Formula  Symmetry  measured  Method  Remark  Result
Ba1 Fe1 O3  P63mc  Ba1 Fe1 O3 (cubic perovskite, Pm-3m): saturation moment per atom 0.7 μB (powder, in a saturating field, magnetisation)  r²SCAN  -  largest atomic moment 3.59 μB; magnetisation 0.00 T; lead of parallel spins over the best other order -42.3 meV per magnetic atom
Li2MnGe  F-43m  -  r²SCAN  -  largest atomic moment 4.03 μB; magnetisation 0.00 T; lead of parallel spins over the best other order -79 meV per magnetic atom
Co2 Mg1 V1  Fm-3m  -  r²SCAN  -  largest atomic moment 1.34 μB; magnetisation 0.00 T; size of the spin polarisation at Fermi level 0.0 %
Li1 Mn1 Sb1  F-43m  -  r2SCAN+rVV10  -  largest atomic moment 4.14 μB; magnetisation 0.00 T; lead of parallel spins over the best other order -125 meV per magnetic atom
NaMnVO4  Fdd2  -  r2SCAN+U  -  largest atomic moment 4.16 μB; magnetisation 0.00 T; lead of parallel spins over the best other order -18.6 meV per magnetic atom
Ag1 F6 U1  Ia-3  -  r2SCAN+U  the magnetic order is undecided  largest atomic moment 0.89 μB; magnetisation 0.09 T; lead of parallel spins over the best other order 0.0 meV per magnetic atom
Co7 Fe4 Mn4 Si5  R3m  -  r²SCAN  -  largest atomic moment 3.08 μB; magnetisation 1.42 T; size of the spin polarisation at Fermi level 49 %; lead of parallel spins over the best other order 27 meV per magnetic atom
Li1 Mg3 Mn2 Te6  P-4m2  -  r²SCAN  the magnetic order is undecided  largest atomic moment 4.30 μB; magnetisation 0.27 T; size of the spin polarisation at Fermi level 100 %; lead of parallel spins over the best other order 0.0 meV per magnetic atom
Fe4 Hf3 Lu1 O12  P1  -  r2SCAN+U  -  largest atomic moment 3.94 μB; magnetisation 0.00 T; lead of parallel spins over the best other order -31 meV per magnetic atom
B1 Ce1 Co4  P6/mmm  saturation moment per atom 0.183 μB (B1 Ce1 Co4 type)  PBE  -  largest atomic moment 1.45 μB; magnetisation 0.37 T; size of the spin polarisation at Fermi level 67 %
Ag4TiTa3O12  R-3  -  r²SCAN  -  largest atomic moment 0.17 μB; magnetisation 0.05 T; size of the spin polarisation at Fermi level 100 %; lead of parallel spins over the best other order 2 meV per magnetic atom
Cl6 Mn2 Ni1  C2/m  -  PBE  -  largest atomic moment 4.25 μB; magnetisation 0.00 T